Calculated properties

LDA run on trigonal ordered ZnS0.875Se0.125 (space group P3m1), ε = +3% along [0001], all other strain components zero finished: mean distance to the nearest neighbour = 2.323 Å, shortest distance from Se to its first shell of neighbours = 2.383 Å, longest distance from Se to its first shell of neighbours = 2.450 Å
GW (G0W0@PBE) run on trigonal ordered Mg0.5Zn0.5O (space group P3m1), ε_[0001] = -1.6%, uniaxial finished: calculated smallest direct gap = 3.450 eV; vs experiment: Mg0.5Zn0.5O (alloy, P63mc): band gap 4.5 eV (film)
r2SCAN run on trigonal CaTiO2Te (space group P3m1), [0001], [1-100] shear strain component = +4.5% finished: calculated band gap = 0.00 eV
r2SCAN run on B11 TiCu (remark: doubtful: it includes the strain energy of another functional's geometry) finished: formation energy = -0.14 eV/atom; vs experiment: formation enthalpy -22.25 kJ/mol (calorimetry)
PET-OMAD-S (machine-learned potential) run on Ta2WPtSi4 (space group Pm), +0.75% uniaxial strain along [010] finished: energy relative to the unstrained cell = 0.286 meV/atom, uniaxial stress, positive in tension = 0.810 GPa
PBEsol run on orthorhombic La3Sc (space group Imm2), ε_[010] = +2.4%, uniaxial finished: volume = 31.9 Å³/atom
LDA run on In4TeSe2S (space group P3m1) finished: elastic constant C44 = 9.16 GPa, Poisson's ratio (Hill average) = 0.284
MACE-MPA-0 (machine-learned potential) run on La8N4O3Se3 (space group Pm) finished: volume = 22.7 Å³/atom